Simulation summary

The point defect In(Ga) in GaP (space group #166) (substituted fraction x = 1/26) was studied in LDA (remark: doubtful: it includes the strain energy of another functional's geometry), where its ΔE_sub equals 0.5 eV.
Within GFN1-xTB (tight binding), Ga₄As₃Sb (space group #25) is found to have an atomic volume of 25 Å3/atom.
An ultrathin sheet of SnO (space group #31) (1-layer-thick film) was studied in HSEsol, where its calculated energy gap equals 3.3 eV. In the lab, SnO (P4/nmm) shows an optical gap of 4.2 eV (nanostructure, 1 layer, electron energy-loss onset).
the TiNiSi₂(100) surface (space group #31) (7.6 Å thick film) was studied in PBEsol, where its surface energy equals 1.6 J/m^2.
An ultrathin sheet of TlIn₂I₃ was studied in PBEsol, where its calculated energy gap equals 2.2 eV.
Within HSE06, the Ru₂Sb₂TeS(001) surface (space group #4) (12.0 Å thick film) is found to have an E_vac − E_VBM of 4.2 eV.
Within PBEsol, the Si₃CGe₂(112̄0) surface (space group #156) (7.3 Å thick film) is found to have a density of electronic states g(E) within roughly 0.2 eV on either side of the Fermi level of 0.232 states/eV per atom.
beta-CsCl was studied in MS2 (remark: doubtful: it includes the strain energy of another functional's geometry), where its E_f equals -2.1 eV/atom. As measured, CsCl (Pm-3m) has a formation enthalpy of -443.04 kJ/mol, or -2.2959 eV/atom (298 K).